According to MACE-MPA-0 (machine-learned potential), tetragonal ordered SrMo0.5W0.5O4 (I-4m2, No. 119) has a volume of 17.6 Å³ per atom. According to MS0, neutral v_O (next to 1 Fe and 3 Ti) in triclinic ferrous dititanate (P-1, No. 2) (32-site supercell, all Δμ = 0 relative to the elemental phases) (remark: doubtful: it includes the strain energy of another functional's geometry) has a formation energy of 5.40 eV. According to MS1, a tetragonal MgHfNi2Bi2(110) slab (I-42d, No. 122) (8.7 Å thick film) (remark: doubtful) has a work function of 3.93 eV. According to r2SCAN+D3(BJ), neutral v_Se (next to 2 Al and 1 Sb) in monoclinic AlSbSe4 (C2/m, No. 12) (periodic cell with 36 atoms) has a density of states within about 0.4 eV of the Fermi level of 0.336 states/eV per atom. According to r2SCAN+SOC, Pb_Ga (12-fold site) in hexagonal LaCu4Ga6 (P-6m2, No. 187) (substitution level 1/18) has a density of states within about 0.4 eV of the Fermi level of 0.313 states/eV per atom. According to hybrid DFT (HSE06), a rhombohedral Ga5N2P2Sb(11-20) slab (R3m, No. 160) (3.6 Å thick film) (remark: doubtful: this k-mesh is coarse for a metal) has an electron affinity of 3.17 eV. At the DFT (r2SCAN) level, a rhombohedral Zr3C2(11-20) slab (R-3m, No. 166) (8.3 Å thick film) shows a mean distance to the nearest neighbour of 2.195 Å, a distance between the film's outermost nuclei of 6.514 Å and a shortest distance between two atoms of 2.104 Å. According to hybrid DFT (HSE06), orthorhombic Hf2Ti2NiPd (Pmn21, No. 31) (remark: doubtful: it includes the strain energy of another functional's geometry) has a formation energy of -0.38 eV per atom. According to DFT (r2SCAN), a cubic Ca6Mg2N(111) slab (Fm-3m, No. 225) (11.8 Å thick film) has a density of states within about 0.2 eV of the Fermi level of 0.867 states/eV per atom. According to HISS, a monoclinic Hf2N2O(010) slab (P21/m, No. 11) (5.1 Å thick film) has an ionization potential of 4.90 eV. According to HISS, the (010) surface of K2PbSSe (P21/m) (6.5 Å film) has an electron affinity of 1.43 eV. According to hybrid DFT (HSE06), the (001) surface of LaGaSe2 (Cmcm) (8.4 Å film) has an electron affinity of 3.79 eV. According to PET-OMat-S (machine-learned potential), Ni substituting for Ta in Ta2Co (I4/mcm) (1 in 16) has a substitution energy of 0.57 eV. At the hybrid DFT (HSE06) level, trigonal Sc6Ag5AuAl6 (P3, No. 143) shows a formation energy of -0.48 eV per atom. According to DFT (r2SCAN), tetragonal Fe6Co4PdNi (P4mm, No. 99) has a density of states within about 0.4 eV of the Fermi level of 0.609 states/eV per atom, a spin polarisation near the Fermi level of -58.78 % and a largest spin moment on one atom of 3.097 μB. According to hybrid DFT (HSE06), neutral Pt_La (next to 3 Au and 10 Zn) in orthorhombic La2PtAuZn4 (Amm2, No. 38) (32-site supercell, all Δμ = 0 relative to the elemental phases) (remark: doubtful: it includes the strain energy of another functional's geometry) has a formation energy of 1.58 eV. At the DFT (r2SCAN) level, neutral v_Nb (next to 4 Mn and 10 Nb) in tetragonal Nb5Mn (P4/mmm, No. 123) (periodic cell with 24 atoms) shows a density of states within about 0.4 eV of the Fermi level of 1.058 states/eV per atom. According to DFT-LDA, Ir substituting for Sn in Cu3Sn (P63/mmc) (1 in 6) (remark: doubtful: it includes the strain energy of another functional's geometry) has a substitution energy of 0.87 eV. At the HISS level, Y_La in tetragonal LaGe2TaO8 (I-4, No. 82) (substitution level 1/4) shows a theoretical widest gap near the Fermi level of 5.763 eV and a theoretical gap between filled and empty levels of 5.763 eV. According to TASK, an orthorhombic sodium monophosphide(001) slab (P212121, No. 19) (15.1 Å thick film) has an ionization potential of 2.13 eV. According to r2SCAN+D3(BJ), Cl_S (site 1 of 3) in wurtz-stannite Ag2CdGeS4 (substitution level 1/16) has a theoretical widest gap near the Fermi level of 0.748 eV and a theoretical gap between filled and empty levels of 0.000 eV. In experiments on undoped Ag2CdGeS4 (Pna21), the band gap is 2.32 eV (UV/vis/NIR diffuse reflectance). According to DFT-LDA, a sheet of TlCdF2Br (P4mm) (1 layer) (remark: doubtful) has an electron affinity of 2.33 eV. At the r2SCAN+rVV10 level, hexagonal Y5Ir3 (P63/mcm, No. 193) shows a density of states within about 0.4 eV of the Fermi level of 0.667 states/eV per atom. According to WC, cubic Cr6GaGe (Pm-3, No. 200) has a theoretical band gap of 0.00 eV. According to HSE06+D3(BJ), a two-dimensional structure of rhombohedral InGaSSe2 (R3m, No. 160) (number of layers: 3) (remark: doubtful: the run may have ended in a false, metastable or unconverged electronic or spin state) has a theoretical band gap of 0.37 eV. At the SevenNet-0 (machine-learned potential) level, monoclinic HfW3Pd4Si4 (Pm, No. 6) shows a formation energy of -0.51 eV per atom. At the DFT (PBEsol) level, Ti_Pt in 1T-platinum ditelluride (dopant: Ti, 11.1%) (remark: doubtful: it relaxed to a cell whose proportions differ from the given one's by over 8%) shows a density of states within about 0.4 eV of the Fermi level of 0.413 states/eV per atom. According to hybrid DFT (HSE06), neutral v_O (site 4 of 4) in α-niobium(IV) oxide (48-atom host supercell, Nb-rich regime) (remark: doubtful: it includes the strain energy of another functional's geometry) has a formation energy of 2.10 eV. At the DFT (r2SCAN) level, a tetragonal digallium pentatelluride(101) slab (I4/m, No. 87) (15.4 Å thick film) shows an ionization potential of 5.44 eV. According to DFT (r2SCAN), the (11-20) surface of RbFeO6I (P312) (5.0 Å film) has a surface energy of 0.65 J/m². According to hybrid DFT (HSE06), a hexagonal ordered V2In0.5Ga0.5C(11-20) slab (P-6m2, No. 187) (7.4 Å thick film) (remark: doubtful: it includes the strain energy of another functional's geometry) has a surface energy of 2.53 J/m². At the hybrid DFT (HSE06) level, trigonal molybdenum mononitride (P31c, No. 159) shows a density of states within about 0.4 eV of the Fermi level of 0.263 states/eV per atom.